monoclinic Sn2GeSi3N8 (Pm), neutral Si-on-Sn antisite (Si_Sn) (site 2 of 2), relative to the pure elements, supercell of 28 atoms
functional: GGA-PBE
remark: doubtful: it includes the strain energy of another functional's geometry
E_f: -4.0 eV

cubic Si3Ge5 (P-43m)
functional: GGA-PBE
Debye temperature Θ_D from the average sound velocity: 415.8 K

InGaNAs, (11-20) thin film, ≈8-Å-thick layer with the outermost As substituted by Sb, indices in the ordered crystal's lattice basis
functional: GGA-PBE
ionisation energy: 4.8 eV

tetragonal LaPd2Ge2 (100) (I4/mmm), film thickness 8.8 Å
functional: GGA-PBE
average nearest-neighbour interatomic distance: 2.637 angstrom
film thickness (nucleus to nucleus): 6.985 angstrom
shortest nearest-neighbor distance: 2.499 angstrom

2H-TaS2, 2D sheet, 3L
functional: LDA
work function: 6.2 eV
expt.: TaS2 (P63/mmc): work function 5.6 eV

monoclinic WMoS2Te2 (Cm), 2D sheet, 2L
functional: LDA
remark: doubtful: so small a gap may close between the k-points
computed bandgap energy: 0.0 eV

rock-salt CaSe (Fm-3m)
functional: r²SCAN
K_0: 52 GPa
expt.: bulk modulus 52 GPa (298 K, isothermal)

monoclinic ZrSnS2Se2 (Pm)
functional: PET-MAD-S 1.6 (machine-learned potential)
remark: doubtful: it includes the strain energy of another functional's geometry
E_form: -1.0 eV atom⁻¹

scheelite-type ZrGeO4 (001), film thickness 10.5 Å
functional: GGA-PBE
ionisation energy: 7.5 eV

AgAl6 (R-3), Mg substituting for Ag, 1 in 4
functional: GGA-PBEsol
unit cell dimension a: 7.573 angstrom
lattice constant c: 6.975 angstrom
mean dopant–neighbour distance over the 12 closest atoms: 2.878 angstrom
atomic volume change ΔΩ/Ω_0: 0.824 %

Al7GaTe4Se4, 2D sheet
functional: PBE0@PBE
computed bandgap energy: 2.8 eV

Hf8N5 (P-4m2), P substituting for N (site 3 of 4), 1 in 10
functional: r²SCAN
substitutional energy: 3.1 eV

trigonal CdZnSe2 (11-20) (P3m1), film thickness 8.3 Å
functional: GGA-PBEsol
ionisation energy: 5.8 eV

hexagonal BaSrH3NO6 (P-6)
functional: GGA-PBEsol
computed bandgap energy: 2.7 eV

monoclinic NaOH (P21/m), (010) surface, 5.1 Å film
functional: r²SCAN
ionisation energy: 4.4 eV

rhombohedral GeCr2SiTe6 (R3), 2D sheet, 2L
functional: vdW-DF
magnetic moment per atom: 0.6 μ_B/atom